Simulation summary

With DFT-LDA, we obtain for cubic InCuF4 (space group P-43m) (external pressure of 4 GPa) a volume of 15 Å^3/atom.
Calculations on monoclinic Ga2Al2ScN5 (space group C2) with HSE06 hybrid DFT yield an energy relative to the Imm2 ordering with 40% unlike pairs of 3.535 meV/atom.
Calculations on FeSi-type CrGe with r2SCAN meta-GGA (remark: doubtful) yield a volume of 14 Å^3/atom.
Calculations on Ag2CuAl4 (space group R3m) (-3% biaxial strain in the (0001) plane) with EAM (force field) (remark: doubtful: it relaxed to a cell whose proportions differ from the given one's by over 8%) yield an elastic strain energy of 18.14 meV/atom and an average in-plane normal stress (+ tensile, − compressive) of -6.294 GPa.
With r2SCAN meta-GGA, we obtain for monoclinic BiCu3Se4 (space group C2/m) a volume of 21 Å^3/atom.
With HSEsol, we obtain for La4NiO8 (space group Cmmm) (-0.5% uniaxial strain along [001]) a computed E_gap of 2.0 eV.
Calculations on orthorhombic ordered Sn0.5Ge0.5 (space group Amm2) (-1.5% uniaxial deformation along [100]) with r2SCAN meta-GGA (remark: doubtful) yield an elastic strain energy of 1.068 meV/atom.
Calculations on rhombohedral BiFeO3 (space group R3c) (+2% biaxial strain in the (11-20) plane, other dimensions held) with WC yield a computed direct gap Eg,dir of 0.862 eV.
Calculations on trigonal FeMn2Ba3O9 (space group P3m1) (-1.5% biaxial strain parallel to (0001)) with BEEF-vdW yield a density of states N(E) averaged over approximately EF ± 0.4 eV of 0.428 states/eV per atom, a spin polarization near EF of 31.32 % and a largest atomic spin magnetic moment of 3.132 Bohr magnetons.
Calculations on TlI-type SnS with r2SCAN meta-GGA yield a volume of 25 Å^3/atom. In the lab, SnS (Pnma) shows a volume of 24.31 Å³/atom (diffraction).
With r2SCAN meta-GGA, we obtain for cubic perovskite FeBaO3 (+2.4% uniaxial deformation along [001]) a density of states N(E) averaged over approximately EF ± 0.2 eV of 0.132 states/eV per atom, a spin polarization near EF of 72.26 %, a largest atomic spin magnetic moment of 3.460 Bohr magnetons, an elastic strain energy of 3.099 meV/atom and a uniaxial stress (tension positive) of 3.735 GPa.
Calculations on rhombohedral In4NPSb2 (space group R3m) with DFT (PBEsol) yield a ΔHf of 0.1 eV atom⁻¹.
With DFT (PBEsol), we obtain for tetragonal Nb2WTaSi4As4 (space group I4mm) a K0 of 175 GPa.
With HSE06 hybrid DFT, we obtain for Sn4C3O (space group R-3m) a density of states N(E) averaged over approximately EF ± 0.2 eV of 0.185 states/eV per atom.
Calculations on La4Zn4Al3In (space group Pm) (-1.5% uniaxial strain along [100]) with r2SCAN meta-GGA yield a d_max from In to its first coordination shell of 3.480 Å and an average Poisson strain of 0.426 %.
Calculations on Te2SeSO8 (space group Cm) with MACE-MPA-0 (machine-learned potential) yield a volume of 16 Å^3/atom.